With PET-OMAD-S (machine-learned potential), we obtain for anatase TiO₂ (I4₁/amd, tetragonal) (at 4 GPa) a volume of 11.1 Å³ per atom. Measurements on TiO2 (I41/amd) at ambient pressure find a volume of 11.17 Å³/atom (diffraction). With TPSS, we obtain for the calcium hafnium lead oxide Ca₂HfPbO₆ (P4/mmm, tetragonal) (using the Ca₂TiPbO₆ cell parameters) a me* of 0.26 m0. Calculations on příbramite (CuSbSe₂) (Pnma, orthorhombic) (biaxially strained by -1.5% in the (001) plane) with r2SCAN yield a me* of 0.49 m0. Calculations on Ag₂PbGeTe₄ (Ama2, orthorhombic) ((001) plane strained biaxially by -2.4%, remaining dimensions unchanged) with HSE06@PBE yield a computed VBM–CBM gap of 0.85 eV. Calculations on Fe3Co2Mn (Cmmm) with PBE yield a formation energy from the elements of 0.01 eV/atom. With revTPSS, we obtain for Pb₄CCl₄ (I4/mmm, tetragonal) (using the Cd₄CCl₄ cell parameters) (remark: doubtful) a density of electronic states g(E) within roughly 0.2 eV on either side of the Fermi level of 0.287 states/eV per atom. Calculations on an ultrathin sheet of SnGeRhVTe₆ with PBEsol+U yield a magnetic moment per atom of 0.20 Bohr magnetons per atom. With PBE, we obtain for GaInAsSb (C2/m) (at 6 GPa) a density of electronic states g(E) within roughly 0.2 eV on either side of the Fermi level of 0.357 states/eV per atom. With EAM (force field), we obtain for intermetallic CoAg₃ (Pmm2, orthorhombic) a volume of 15.7 Å³ per atom. Calculations on Co₃GeSi₂ (Cmmm, orthorhombic) ((010) plane strained biaxially by +2%, remaining dimensions unchanged) with PBEsol yield an average nearest-neighbor distance ⟨dNN⟩ of 2.409 Å, a shortest Si–X distance (X in the first shell) of 2.380 Å and a distance from silicon to the furthest atom in its first coordination sphere of 2.866 Å. With PBE, we obtain for BaHgGeSe₄ (Ama2, orthorhombic) a me* of 0.50 m0. With PBE0@PBE, we obtain for Cd₃Zn₃S₅Se (Cm, monoclinic) ((001) plane strained biaxially by +1%, remaining dimensions unchanged) a computed minimum vertical band gap of 3.015 eV. With PBE, we obtain for NaLiTaNbO₆ (R3, rhombohedral) (uniaxial [0001] strain of +3.6%) an E_strain of 0.746 meV per atom and a uniaxial tensile stress (negative in compression) of 0.805 GPa. With LDA, we obtain for CsTlBrF2 (Imm2) (+2% uniaxial strain along [001]) a computed VBM–CBM gap of 1.95 eV. Calculations on intermetallic CoCu (P3m1, trigonal) (biaxially strained by -0.5% in the (0001) plane) with AM05 yield a density of electronic states g(E) within roughly 0.2 eV on either side of the Fermi level of 0.828 states/eV per atom, a spin polarization around the Fermi energy of -58.57 % and a largest atomic spin magnetic moment of 1.643 μ_B. With r²SCANh, we obtain for Cd₅S₂Se₂Te (I-4m2, tetragonal) (uniaxial [001] strain of -4.5%) a computed VBM–CBM gap of 1.65 eV.